PBE gives CsCl-type FeRh a G-modulus of 64 GPa and a Young's modulus E of 173 GPa. In the lab, it shows a Young's modulus of 170 GPa (measured Young's modulus).